DFT results

## Pt7Pd2 in P-62m
DFT (r2SCAN) results
remark: without LO-TO splitting
highest Γ-point phonon frequency: 193 1/cm

## CuGaO2 in C2
DFT (PBEsol) results
formation energy from the elements: -1.2 eV per atom

## Sr2SnH8 in C2/m
hybrid DFT (HSE06) results
remark: doubtful: it includes the strain energy of another functional's geometry
formation energy from the elements: -0.1 eV per atom

## LaNiSn2 in Cmcm
DFT (PBEsol) results
near-Fermi-level density of states (DOS, window half-width ≈ 0.2 eV): 0.478 states/eV per atom

## C6F4I2 in P21/c
r2SCAN+D3(BJ) results
volume per atom: 18 Å^3/atom
experiment: volume = 17.39 Å³/atom (180 K, diffraction)

## TaRuFeIn in F-43m
hybrid DFT (HSE06) results
calculated band gap: 1.2 eV

## NiAu4 in I4/mmm
MS0 results
near-Fermi-level density of states (DOS, window half-width ≈ 0.2 eV): 0.619 states/eV per atom

## NaHgPS4 in I-4
hybrid DFT (HSE06) results
formation energy from the elements: -0.5 eV per atom

## Co2In3 in P-3m1
DFT (PBEsol) results
net spin moment: 0.1 μB/atom

## Ru2Ir9Co in P4/mmm, at 3 GPa
DFT (PBEsol) results
near-Fermi-level density of states (DOS, window half-width ≈ 0.4 eV): 0.978 states/eV per atom
spin polarization near the Fermi level: -0.51 %
largest atomic spin magnetic moment: 0.529 μ_B

## Ti6Bi2O in C2/m
hybrid DFT (HSE06) results
volume per atom: 17 Å^3/atom

## SbNi2GaO6 in R3
DFT (PBEsol) results
bulk modulus K: 196 GPa

## CdCr2Te4 in Fd-3m
MACE-MPA-0 (machine-learned potential) results
formation energy from the elements: -0.3 eV per atom

## ScNb2In3 in Cmmm
PET-MAD-S 1.6 (machine-learned potential) results
remark: without LO-TO splitting
highest Γ-point phonon frequency: 236 1/cm

## V3WCN2 in Imm2, on the lattice of Nb3WCN2
DFT (r2SCAN) results
reflectance R at λ = 589 nm: 63.05 %
index of refraction at 589 nm: 2.586
extinction coefficient κ (λ = 589 nm): 3.890
index of refraction at 193 nm: 1.609
extinction coefficient κ (λ = 193 nm): 2.057

## ε-TiO
DFT (PBEsol) results
near-Fermi-level density of states (DOS, window half-width ≈ 0.2 eV): 0.152 states/eV per atom
G_Hill: 144.5 GPa
E_VRH: 360.3 GPa
C11: 415.7 GPa
C12: 142.7 GPa
C13: 146.2 GPa